Calculated properties

Sr2SnTe3 (space group P-3m1)
functional: HSE06
calculated E_gap: 1.86 eV

monoclinic C4H4O2 (space group #4), +3% equibiaxial strain in (001)
functional: GW (G0W0@PBEsol)
calculated E_gap: 6.85 eV

monoclinic Mg2HgO3 (space group #12)
functional: HSE06
calculated E_gap: 1.16 eV

In4AlN4Sb (space group R3m), +2% biaxial strain in the (0001) plane
functional: r²SCAN+D4
calculated E_gap: 0.00 eV

tetragonal UCuBi2 (space group #129)
functional: r²SCAN
remark: not the ground state
calculated E_gap: 0.00 eV

CaBe2Ge2-type YIr2Si2, uniaxially strained by +1.2% along [001]
functional: r²SCAN
calculated E_gap: 0.00 eV
lab value: unstrained YIr2Si2 (P4/nmm): band gap = 0 eV (a metal, no gap)

Cd3Hg2S3Te2 (space group I-4m2), -1.2% uniaxial strain along [001]
functional: LDA
calculated E_gap: 0.00 eV

rhombohedral Mg2GaAl3O8 (space group #160), +2.4% equibiaxial strain in (10-10)
functional: r²SCAN
calculated E_gap: 3.81 eV

rhombohedral Bi (space group R-3m), +0.75% shear strain between [1-100] and [11-20]
functional: HSE06
calculated E_gap: 0.00 eV
lab value: unstrained Bi (R-3m): smallest direct gap = 0.01 eV (semimetal, gap at L point, approximate)

hexagonal TiCoGe (space group #189), uniaxially strained by +1.6% along [0001]
functional: PBEsol
calculated E_gap: 0.00 eV

monoclinic Sc3GaAl4N8 (space group #8), (010)-plane biaxial strain: +2%, cell clamped out of plane
functional: GW (G0W0@r²SCAN)
calculated E_gap: 4.17 eV

monoclinic C2N2O6S2 (space group #15), 3 GPa
functional: rVV10
calculated E_gap: 3.61 eV